| Compound | Symmetry | System | Theory | Computed largest eigenvalue gap in the neighborhood of the Fermi level [eV] | Computed energy gap between occupied and unoccupied states [eV] | lab value |
|---|---|---|---|---|---|---|
| GaIn2PAs2 | P3m1 | - | HSE06 | 0.294 | 0.294 | - |
| MoW3Se8 | P-6m2 | - | LDA | 0.754 | 0.754 | - |
| LuGaAl2O6 | R3 | neutral O vacancy (site 1 of 2), 40-atom cell | PBE+D3(BJ) | 3.204 | 3.204 | - |
| MgCdZn2O4 | Pm | - | PBE | 0.739 | 0.739 | - |
| WMoInCsO8 | P3m1 | - | PBEsol | 4.038 | 4.038 | - |
| rutile SnO2 | P42/mnm | N substituting for O, under +3% of biaxial strain in the (001) plane, 6.25% N | PBEsol | 0.769 | 0.769 | undoped SnO2 (rutile, P42/mnm): band gap 3.8 eV (powder, UV-vis-NIR diffuse reflectance) |
| Al2ScN3 | Immm | tin-on-aluminum substitution, substitution level 1/10 | r2SCAN+rVV10 | 1.985 | 0.000 | - |
| 2H-MoTe2 | P63/mmc | Bi substituting for Te, 1 in 16 | LDA | 0.480 | 0.000 | undoped MoTe2 (2H, P63/mmc): band gap 1.0 eV |
| corundum-type In2O3 | R-3c | - | RPBE | 1.007 | 1.007 | optical gap 3.7 eV (corundum (α)) |
| GeSiC2 | P-4m2 | - | LDA | 1.541 | 1.541 | - |
| α-Ga2O3 | R-3c | - | PBEsol | 2.696 | 2.696 | band gap 5.1 eV (α, corundum) |
| SnSiO4 | P2_1 | germanium-on-tin substitution, substitution level 1/6 | SCAN | 3.748 | 3.748 | - |
| TiZrPb2O6 | P4mm | hafnium-on-zirconium substitution, substitution level 1/4 | HSE06 | 3.510 | 3.510 | - |
| SiC | Amm2 | biaxially strained by +3% in the ordered crystal's own (001) plane | HSE06 | 1.085 | 1.085 | unstrained SiC (α (hexagonal), P63mc): band gap 2.9 eV |
| Al3Ga2As4Sb | Cm | zinc-on-aluminum substitution (next to 3 As and 1 Sb), substitution level 1/9 | PBE | 0.340 | 0.000 | - |
| Co4Ti4SbAs3 | P-43m | niobium-on-titanium substitution (site 1 of 2), substitution level 1/8 | r2SCAN | 1.311 | 0.000 | - |